formula & space group & case & method & remark & result & experiment \\
\hline
gold(I) iodide (AuI) & C2/m & - & rVV10 & - & cell length a 7.690 Å; b-axis length 5.904 Å; c 6.385 Å; crystallographic density D_x 7.510 g/cc; average nearest-neighbor distance 2.669 Å; conventional unit cell angle β 98.76 ° & AuI (P42/ncm): density 8.25 g/cm³ (293 K, pycnometry) \\
SnGe₁₂Si & R3m & neutral Ge vacancy defect (v_Ge) (site 9 of 12), 42-atom cell, from the pure elements & PBEsol & doubtful: it relaxed to a cell whose proportions differ from the given one's by over 8% & formation energy 2.34 eV & - \\
lead metastannate (PbSnO₃) & C2/c & neutral Sn vacancy defect (v_Sn) (site 1 of 2), 40-atom cell & PBEsol0 & - & calculated max. energy gap near E_F 2.610 eV; calculated HOMO-LUMO gap 2.610 eV & undoped PbSnO3 (Fd-3m): band gap 2.8 eV (powder, UV-vis diffuse reflectance) \\
BaAuAl₂Ge & I4mm & (100) surface, 11.1 Å film & PBEsol & - & density of electronic states g(E) within roughly 0.2 eV on either side of the Fermi level 0.422 states/eV per atom & - \\
TiPt2Ga & P63/mmc & - & PBEsol & - & ΔH_f -0.83 eV atom⁻¹ & - \\
Cu2VS4 & P-42m & sheet, 1 layer & r2SCAN & - & density of electronic states g(E) within roughly 0.2 eV on either side of the Fermi level 0.952 states/eV per atom & - \\
calcium titanate (CaTiO₃) & R3̄ & F replacing O (F_O), 1 in 24 & HSE06 & - & calculated max. energy gap near E_F 3.371 eV; calculated HOMO-LUMO gap 1.996 eV; net magnetic moment of the simulation cell (spin only) 1 μ_B; highest spin moment of any atom 0.725 μ_B & undoped CaTiO3 (orthorhombic, Pnma): band gap 3.6 eV \\
In3GaSe3S & - & neutral Se vacancy (site 3 of 3) in a sheet, 32-atom cell, from the pure elements & PBEsol & - & formation energy 1.75 eV & - \\